DFT results

Within LDA, Fe₅Co₂Ni₃ (P2/m, monoclinic) is found to have a density of electronic states g(E) within roughly 0.2 eV on either side of the Fermi level of 0.883 states/eV per atom, a degree of spin polarisation around E_F of -52.21 % and a maximum local spin moment of 2.622 μ_B.
Within GGA-PBEsol, CsH2PO4 (P21) (-0.8% biaxial strain in the (001) plane) is found to have a static dielectric constant of 7.1. Measurements on unstrained CsH2PO4 (P21/m) find a static permittivity of 6.15 (285 K, at 9.5 GHz).
Within GGA-PBE, ZrC (R3m, rhombohedral) is found to have a minimum optical phonon frequency ω_min at the Γ point (imaginary modes negative) of 70.17 1/cm.
B2 RhAl was studied in GGA-PBEsol, where its density of electronic states g(E) within roughly 0.2 eV on either side of the Fermi level equals 0.266 states/eV per atom and its average Fermi velocity equals 5.692 10⁵ m/s.
Within r²SCAN, BVC₂ (R3m, rhombohedral) is found to have a density of electronic states g(E) within roughly 0.2 eV on either side of the Fermi level of 0.079 states/eV per atom.
Within GGA-PBEsol, ordered SnS₀.₅Te₀.₅ (Pm, monoclinic) (in the Ge₂STe lattice) is found to have a theoretical band gap of 0.00 eV.
Within GGA-PBEsol, ordered ScIn₀.₅Ga₀.₅O₃ (R3, rhombohedral) is found to have a lattice constant a of 5.293 Å, a lattice constant c of 13.98 Å, a crystallographic density D_x of 5.441 g/cm^3 and an average nearest-neighbour interatomic distance of 2.016 Å.
Zr5Al2C3 (R-3m) (-3% biaxial strain in the (0001) plane) was studied in vdW-DF-cx, where its density of electronic states g(E) within roughly 0.2 eV on either side of the Fermi level equals 0.338 states/eV per atom.
Within r²SCAN, Nb2IrCo5 (Amm2) (remark: doubtful: it includes the strain energy of another functional's geometry) is found to have a formation energy from the elements of -0.08 eV per atom.
Within PET-OMat-S (machine-learned potential), EuCO₃ (R3m, rhombohedral) is found to have a V/N of 13.5 Å3/atom.
ordered W₀.₅Mo₀.₅ (Cmme, orthorhombic) ((010) biaxial strain, ε = +2%) was studied in LDA, where its density of electronic states g(E) within roughly 0.2 eV on either side of the Fermi level equals 0.559 states/eV per atom and its average Fermi velocity equals 7.111 10⁵ m/s.
YSc2In2N5 (Imm2) (+1% biaxial strain in the (001) plane) was studied in r²SCAN, where its theoretical band gap equals 1.47 eV.
Within GGA-PBEsol, Co₅N₈ (F4̄3m, cubic) (in the Co₅O₈ lattice) is found to have an average nearest-neighbour interatomic distance of 1.822 Å and an avg. 1NN shell distance (N site) of 1.881 Å.
Within PET-MAD-S 1.6 (machine-learned potential), ordered W₀.₂₅Mo₀.₇₅N (P3̄m1, trigonal) is found to have an elastic stiffness c44 of 166.4 GPa, a ν_H of 0.264, a speed of sound (longitudinal, polycrystalline) of 6.700 km s⁻¹, a transverse sound velocity v_t of the polycrystalline aggregate of 3.796 km s⁻¹ and a Θ_D (elastic) of 583.0 K.
Within PET-MAD-S 1.6 (machine-learned potential), In₂GaAs₃ (I4̄m2, tetragonal) is found to have a formation energy from the elements of -0.38 eV per atom.
SnWO₅ (I4mm, tetragonal) was studied in SevenNet-0 (machine-learned potential), where its V/N equals 19.4 Å3/atom.
Within r²SCAN, ordered Sn₀.₅Ge₀.₅Te (Cm, monoclinic) is found to have a V/N of 30.2 Å3/atom.
Within HSEsol, matlockite-type BaFI (P4/nmm) is found to have a theoretical direct gap E_g,dir of 4.998 eV.
Within PBEsol+D3(BJ), wurtzite GaSb is found to have a theoretical direct gap E_g,dir of 0.176 eV. Experiment gives GaSb (P63mc) a band gap of 0.84 eV (nanostructure, monochromated valence EELS onset).
Sn₄Si₄C₅Ge₃ (Pm, monoclinic) ((100) biaxial strain, ε = -0.75%) was studied in r²SCAN, where its d_max from Si to its first coordination shell equals 2.033 Å and its strain perpendicular to the (100) plane equals 0.465 %.
Within SevenNet-l3i5 (machine-learned potential), Ca₄PtO₆ (R3̄c, rhombohedral) is found to have a formation energy from the elements of -2.33 eV per atom.
Within GFN1-xTB (tight binding), hexagonal-diamond Ge (P6₃/mmc, hexagonal) (remark: without LO-TO splitting) is found to have a highest-frequency Γ mode without LO–TO splitting of 231 1/cm. In the lab, it shows a highest zone-centre phonon of 299 cm⁻¹ (4-layer polytype, powder, Raman).
ordered Mg₀.₅Zn₀.₅SnO₂ (P3m1, trigonal) (in the MgCd₂ZnO₄ lattice) was studied in GGA-PBE, where its theoretical band gap equals 0.00 eV.
Within HSE06@PBE, 2H-SiC (initialized in the wurtzite phase) is found to have a theoretical direct gap E_g,dir of 5.044 eV. Measurements on SiC (3C, F-43m) find a smallest direct gap of 6.0 eV (298 K).
Within r²SCAN, ordered In₀.₅Ga₀.₅As (Pmm2, orthorhombic) is found to have a ΔE relative to the Pmn21 configuration of 7.617 meV atom⁻¹.
A 2D sheet of AgInI₂ (uniaxial strain of +1.6% parallel to the shortest primitive vector) was studied in LDA, where its E_strain equals 0.601 meV atom⁻¹ and its 2D uniaxial stress σ (positive in tension) equals 0.264 N/m.
A 2D sheet of ordered WSe₁.₅Te₀.₅ (+2.25% in-plane uniaxial strain perpendicular to the shortest lattice vector) was studied in PBE0@PBE (remark: doubtful), where its conduction band minimum below the vacuum level equals 3.34 eV.
Within revPBE+D3(BJ), Ba8As4OH2 (I4/mmm) (on the lattice of Ba8Sb4OH2) is found to have a theoretical band gap of 0.76 eV.
HfTi₂GeO₈ (Pm, monoclinic) was studied in GGA-PBE (remark: doubtful: it includes the strain energy of another functional's geometry), where its formation energy from the elements equals -2.69 eV per atom.
Within r2SCAN+SOC, Mo₂P₃F₃ (Cmmm, orthorhombic) (under 6 GPa pressure) is found to have a theoretical band gap of 0.00 eV.
Within GGA-PBE, MgZn₂O₃ (P3m1, trigonal) is found to have a V/N of 12.3 Å3/atom.
Within rigid-ion Morse (force field), ordered Sn₀.₇₅Si₀.₂₅O₂ (R3̄, rhombohedral) is found to have a minimum optical phonon frequency ω_min at the Γ point (imaginary modes negative) of 110.2 1/cm.